[GGA-PBE] Ti2NbTaSi4 [No. 47], (010) plane strained biaxially by +1.6%: average volume per atom = 15.6 A^3/atom
[GGA-PBE] Co2Ge [Pnma], +2% biaxial strain in the (010) plane, other dimensions held: magnetic moment = 0.40 μB per atom
[DFT-LDA] titanium dioxide-II [No. 60], -1% [001] uniaxial strain: average volume per atom = 9.9 A^3/atom [lab value: unstrained TiO2 (P42/mnm): volume 10.38 Å³/atom (diffraction)]
[revPBE] LaYAl2O6 [No. 155], +2.4% [0001] uniaxial strain: reciprocal of the direction-averaged inverse hole effective mass = 1.642 m_0
[DFT-LDA] CsCl-type LiPd: elastic constant C44 = 52.80 GPa, ν (Hill average) = 0.333, longitudinal acoustic velocity (polycrystalline average) = 4.420 km s⁻¹, polycrystalline transverse sound velocity = 2.214 km s⁻¹, Debye temperature derived from elastic moduli = 322.3 K
[r2SCAN meta-GGA] PbAl2ZrO6 [No. 155]: heat of formation = -2.85 eV/atom
[GGA-PBEsol] PSbO4 [No. 65]: lowest q = 0 optical phonon frequency ν_opt (minus sign if imaginary) = 83.74 cm^-1
[MACE-MPA-0 (machine-learned potential)] tin telluride (SnTe) [No. 62] (remark: doubtful: it includes the strain energy of another functional's geometry): relative total energy (Cmcm phase taken as zero) = -6.69 meV/atom